Compound  Space group  Case  Theory  Remark  Atomic volume [Å^3/atom]  lab value
AlScLuN3  #107  -  DFT-PBE  -  11.4  -
NbS2Cl2  #12  -2.4% uniaxial strain along [001]  MACE-MPA-0+D3(BJ) (machine-learned potential)  -  21.4  unstrained NbS2Cl2 (C2/m): volume 21.75 Å³/atom (diffraction)
NaLaTi2S6  Amm2  -  DFT-PBEsol  doubtful: the cell isn't fully relaxed  21.0  -
L12 MgAg3  #221  -  PET-OMat-S (machine-learned potential)  -  18.0  volume 17.34 Å³/atom (diffraction)
C15 Co2Ta  -  -  DFT-PBE  -  12.7  volume 12.59 Å³/atom (diffraction)
ordered W0.5Mo0.5Al5  #149  +2% uniaxial strain along [11-20]  MACE-MPA-0 (machine-learned potential)  -  15.3  -
germanium(IV) oxide  #180  at 6 GPa  DFT-PBE  -  15.7  GeO2 (P42/mnm) at ambient pressure: volume 9.20 Å³/atom (diffraction)
Hf3CN2  #12  -  DFT-r2SCAN  -  11.8  -
Al5Ta3  #47  +2% biaxial strain in the (001) plane  PET-OMat-S (machine-learned potential)  -  16.7  -
PbC3  P-4m2  -  SCAN  -  12.0  -
ordered Sn0.5Ge0.5N  #46  +1.5% biaxial strain in the (010) plane  PET-OMat-S (machine-learned potential)  -  14.7  -
Ti2ZrPb3O9  #65  at 8 GPa  r²SCAN+rVV10  -  12.3  -
B6As5N  #157  -  DFT-PBE  -  12.4  -
cadmium diarsenide  #98  -  DFT-PBEsol  -  24.7  -
calcite lutetium orthoborate  #167  -  DFT-PBE  -  11.6  volume 11.31 Å³/atom (diffraction)
bismuth tellurium chloride  #186  +1.6% biaxial strain in the (0001) plane  PET-OMAD-S+D3(BJ) (machine-learned potential)  -  30.5  -